Simulation summary

r²SCAN+U predicts that Na₂MnFeO₄ in P2/m has a calculated density of 4.30 g cm⁻³ and a ΔE vs. competing phases of 28 meV per atom.
HSE06 gives LuGeSbO₆ in P312 a formation energy from the elements of -2.20 eV/atom.
vdW-DF-cx gives KCaBiI₆ in C2 a volume per atom of 45.7 A^3/atom.
r²SCAN+rVV10 predicts that CsSnBrCl₂ in P4/mmm has a formation energy from the elements of -1.58 eV/atom.
r²SCAN+rVV10 gives tetraphosphorus octoxide (P₄O₈) in C2/c a calculated direct gap Eg^dir of 4.62 eV.
r²SCAN+rVV10 predicts that boron trioxide (B₂O₃) in Cmcm has a calculated direct gap Eg^dir of 6.55 eV.
GGA-PBE gives Tm₂HfO₄Br₂ in Ccce a formation energy from the elements of -3.07 eV/atom.
r²SCAN predicts that Pb₃WO₆ in R3 has a calculated density of 9.41 g cm⁻³, a ΔE vs. competing phases of 58 meV per atom and an E_coh of 5.04 eV/atom.
evGW0 from r²SCAN gives magnesium tetraphosphide (MgP₄) in P2₁/c a minimum direct band gap (evGW0) of 1.67 eV.
r²SCAN+rVV10 gives BaCuN in C2/c a net magnetic moment μ of 0.00 Bohr magnetons per atom.
r²SCAN+U+rVV10 predicts that iron(III) chloride (FeCl₃) in Immm has a volume per atom of 22.3 A^3/atom. In the lab, FeCl3 (R-3) shows a volume of 23.12 Å³/atom (diffraction).
r²SCAN predicts that K₇Cu₂F₁₁ in I4/mmm has a calculated bandgap energy of 0.00 eV.
GGA-PBEsol predicts that C11b molybdenum disilicide (compare: mixture) has a PBEsol equilibrium volume of 13.27 A^3/atom and an E_f (PBEsol) of -0.604 eV/atom. Experimentally, MoSi2 (I4/mmm) has a volume of 13.42 Å³/atom (diffraction) and a formation enthalpy of -131.8 kJ/mol (tetragonal, 298 K).
r²SCAN+U gives CoTcCl₆ in C2/c a volume per atom of 24.9 A^3/atom.
r²SCAN+rVV10 predicts that ZrSbSe₂ in P-3m1 has a net magnetic moment μ of 0.00 Bohr magnetons per atom.
r²SCAN+rVV10 gives NaFe₃O₅ in C2/m a calculated direct gap Eg^dir of 0.71 eV.